Computed values

At the PBEsol+DMFT level, ordered Hf0.875Ti0.125C in P4/mmm, No. 123 shows a largest long-lived d-shell local moment in the paramagnetic state of 0.044 μ_B and a maximum short-time (τ = 0) d-shell moment of 1.478 μ_B.
At the r2SCAN meta-GGA level, a neutral vacant fluorine site in KOsF6 in R-3, No. 148 (cell size N_atoms = 24) shows a net spin magnetization integrated over the cell of 8.001 μ_B and a largest local spin magnetic moment μ_spin of 2.281 μ_B.
At the HISS level, Lu2Ge2O7 in C2/m, No. 12 shows a calculated max. energy gap near EF of 6.753 eV and a calculated energy gap between occupied and unoccupied states of 6.753 eV.
At the DFT (PBEsol) level, copper replacing magnesium in MgGeAs2 in I-42d, No. 122 (substitution level 1/8) shows a substitution energy E_sub of 1.58 eV.
According to HSE06 hybrid DFT, the neutral barium self-interstitial in BaGa3Si in I4mm, No. 107 (cell size N_atoms = 45) has an electronic DOS in a window of about ±0.4 eV centered on the Fermi energy of 0.258 states/eV per atom.
According to DFT (PBEsol), a 9R Li(0001) slab (thickness t = 5.0 Å) has a calculated band gap of 0.00 eV. When bulk Li (R-3m) is measured, the band gap is 0 eV (a metal, no gap).
According to HSE06 hybrid DFT, a Li4CaSb2(11-20) slab in R-3m, No. 166 (thickness t = 9.3 Å) has a calculated minimum direct band gap of 1.596 eV.
According to SevenNet-l3i5 (machine-learned potential), a neutral vacant niobium site (next to 8 Ge and 2 Si) in ordered TiNbGe3.5Si0.5 in C2, No. 5 (24-atom simulation cell, with respect to the elemental phases) has a defect formation enthalpy ΔHf of 2.56 eV.
At the DFT (PBEsol) level, TiAlBrCl5 in P1, No. 1 shows an enthalpy of formation of -1.47 eV atom⁻¹.
According to r2SCAN meta-GGA, neutral antisite palladium on the silver sublattice in Pd3AgCu2 in P-3m1, No. 164 (cell size N_atoms = 54) has a mean outward relaxation of the nearest neighbours around the defect of -0.011 Å and a max. displacement of host atoms of 0.014 Å.
According to r2SCAN meta-GGA, a Ti5WRu6(001) slab in Immm, No. 71 (thickness t = 12.9 Å) has an electronic DOS in a window of about ±0.2 eV centered on the Fermi energy of 0.588 states/eV per atom.
At the r²SCAN+D3(BJ) level, neutral antisite gallium on the antimony sublattice (site 1 of 4) in Ga2AlSb3 in Pmm2, No. 25 (24-atom simulation cell, with respect to the elemental phases) (remark: doubtful: it includes the strain energy of another functional's geometry) shows a defect formation enthalpy ΔHf of 1.75 eV.
According to r²SCAN+D3(BJ), MgOsO4 in Cmmm has a volume of 10.7 Å³/atom.
At the DFT (PBEsol) level, bismuth replacing antimony in Hf10VSnSb4 in C2, No. 5 (substitution level 1/8) shows a substitution energy E_sub of 0.94 eV.
At the r2SCAN meta-GGA level, hafnium replacing niobium in wolframite-type ScNbO4 in P2/c, No. 13 (substitution level 1/4) (remark: doubtful) shows a substitution energy E_sub of 0.73 eV.
According to vdW-DF-cx, Hf substituting for Sc (12-fold site) in Sc6ZnTe2 in P-62m (1 in 18) has an electronic DOS in a window of about ±0.4 eV centered on the Fermi energy of 1.117 states/eV per atom.
At the TM level, Hf2Zr4Si3 in Amm2, No. 38 shows an electronic DOS in a window of about ±0.4 eV centered on the Fermi energy of 0.665 states/eV per atom and a mixing enthalpy with respect to P-62m Hf2Si and P-62m Zr2Si of -26.82 meV per atom.
According to DFT (PBEsol), Fe4PtNi3 in P4/mmm, No. 123 has an electronic DOS in a window of about ±0.4 eV centered on the Fermi energy of 0.845 states/eV per atom, a spin polarization around the Fermi energy of -24.10 % and a largest local spin magnetic moment μ_spin of 2.685 μ_B.
At the HSE06 hybrid DFT level, CsLuTe2 in P6_3/mmc, No. 194 shows a volume of 38.4 Å³/atom.
At the SevenNet-l3i5 (machine-learned potential) level, Ir2CoAl4 in R-3m (remark: without LO-TO splitting) shows a highest phonon wavenumber at q = 0 (without LO–TO splitting) of 317 cm⁻¹.
At the HSE06 hybrid DFT level, Ta2Mo3 in R-3m, No. 166 shows an electronic DOS in a window of about ±0.2 eV centered on the Fermi energy of 0.371 states/eV per atom.
According to HSE06 hybrid DFT, Y2Fe3Si in P6_3/mmc, No. 194 (remark: doubtful: it includes the strain energy of another functional's geometry) has an enthalpy of formation of -0.09 eV atom⁻¹.
According to r2SCAN meta-GGA, Ag substituting for Mg in Ca4MgIn3 in R-3m (1 in 4) has an electronic DOS in a window of about ±0.4 eV centered on the Fermi energy of 0.475 states/eV per atom.
At the HSE06 hybrid DFT level, a BaRhPtIn2(100) slab in P4/nmm, No. 129 (thickness t = 7.0 Å) shows a vacuum work function of 3.53 eV.